{"compound": "titanium iridium silicide (TiIrSi₂)", "space_group": "P2₁/m", "system": "+1.5% uniaxial strain along [001]", "method": "DFT (PBE)", "calculated band gap [eV]": 0.00}
{"compound": "SrRuO3", "space_group": "Pnma", "system": "-2% uniaxial strain along [001]", "method": "DFT (PBEsol)", "calculated band gap [eV]": 0.00, "observed": "unstrained SrRuO3 (Pnma): band gap 0 eV (a metal, no gap)"}
{"compound": "cadmium manganese titanium oxide (CdMnTi₂O₆)", "space_group": "R3", "method": "r2SCAN meta-GGA", "calculated band gap [eV]": 1.96}
{"compound": "cadmium indium selenide (CdIn₂Se₄)", "space_group": "I4̄2m", "system": "+2.4% biaxial strain in the (001) plane, other dimensions held", "method": "DFT (PBEsol)", "calculated band gap [eV]": 0.67, "observed": "unstrained CdIn2Se4 (P-42m): band gap 1.55 eV (photocurrent spectral response in a photoelectrochemical cell)"}
{"compound": "SnGe3Se4", "space_group": "Pm", "system": "+0.75% uniaxial strain along [010]", "method": "GW (G0W0@PBE)", "calculated band gap [eV]": 0.85}
{"compound": "lanthanum nickel mercury silicide (LaNiHgSi)", "space_group": "Cmmm", "system": "-1% biaxial strain in the (001) plane", "method": "DFT (PBE)", "calculated band gap [eV]": 0.00}
{"compound": "B-Ta2O5", "space_group": "C2/c", "method": "GLLB-SC", "calculated band gap [eV]": 5.60, "observed": "Ta2O5 (phase not stated): band gap 3.85 eV (crystalline)"}
{"compound": "Mo₂SSe₂Te", "space_group": "Pm", "system": "-1% uniaxial strain along [010]", "method": "GW (G0W0@PBE)", "calculated band gap [eV]": 1.00}